ordered Ba0.75Ca0.25 in Pm-3m | PET-OMAD-S (machine-learned potential) | volume 53.9 Å³/atom
rocksalt GaN, -4.5% biaxial strain in the (001) plane | GFN1-xTB (tight binding) | volume 10.4 Å³/atom [experiment: unstrained GaN (P63mc): volume 11.52 Å³/atom (diffraction)]
Ag5F3I2 in Immm, at 4.5 GPa | DFT-LDA | volume 17.0 Å³/atom
stannite-type CdCu2SnTe4 | PET-OMat-S+D3(BJ) (machine-learned potential) | volume 29.6 Å³/atom
Co3NiSi4 in R3, -1.5% uniaxial strain along [1-100] | GGA-PBEsol | volume 10.6 Å³/atom
ordered In0.5Ga0.5P0.75Sb0.25 in Cmm2, Ima2 order | PET-OMat-S+D3(BJ) (machine-learned potential) | volume 24.9 Å³/atom
TiTa2C3 in P-3m1 | MACE-MPA-0 (machine-learned potential) | volume 10.8 Å³/atom
CaCeCuO4 in Aem2 | DFT-LDA | volume 11.9 Å³/atom
InSb in Cmcm | PET-MAD-S 1.6 (machine-learned potential) | volume 28.5 Å³/atom [experiment: InSb (F-43m): volume 33.85 Å³/atom (diffraction)]
LaP2Ru2 in I4/mmm, +1.2% biaxial strain in the (110) plane | r²SCAN | volume 18.1 Å³/atom
CSTa2 in Amm2 | GGA-PBEsol | volume 14.2 Å³/atom
TaNb4C5 in R-3m | PET-OMat-S (machine-learned potential) | volume 11.4 Å³/atom
ordered W0.75Mo0.25Se2 in Imm2, +1.6% biaxial strain in the (010) plane | GFN1-xTB (tight binding) | volume 19.6 Å³/atom
HfO4Si in F-43m | DFT-LDA | volume 22.3 Å³/atom [experiment: HfO4Si (I41/amd): volume 10.73 Å³/atom (diffraction)]
Cs2I6InNa in P4/mmm, at 0.5 GPa | PET-MAD-S 1.6 (machine-learned potential) | volume 43.1 Å³/atom
BaHg2Se7Si2 in Pc | GGA-PBEsol | volume 29.0 Å³/atom